Computed values

[DFT-LDA] YSH (P63/mmc), +2% biaxial strain in the (11-20) plane: V/N = 14.6 Å³/atom
[optB86b-vdW] CrB-type BNb (Cmcm): V/N = 11.4 Å³/atom [experimental value: volume = 11.39 Å³/atom (diffraction)]